[PBEsol] GaTa4Te2Se2S4 [Imm2, no. 44]: bulk modulus = 69 GPa
[PBEsol] Ni2Ru2W [Fmm2, no. 42]: bulk modulus = 286 GPa
[EAM (force field)] AgAl8 [I4/mmm]: bulk modulus = 86 GPa
[PET-OMat-S (machine-learned potential)] K2CdGeSeS3 [Cm]: bulk modulus = 22 GPa
[rev-vdW-DF2] HgSnBi2 [R-3m]: bulk modulus = 44 GPa
[PET-OMAD-S (machine-learned potential)] Al5CuRu4 [P4/mmm, no. 123]: bulk modulus = 183 GPa
[rigid-ion Morse (force field)] hexagonal germania: bulk modulus = 9 GPa; vs experiment: bulk modulus = 42 GPa (single crystal, from measured single-crystal elastic constants)
[PBEsol] Rb3AuBr2 [Immm]: bulk modulus = 13 GPa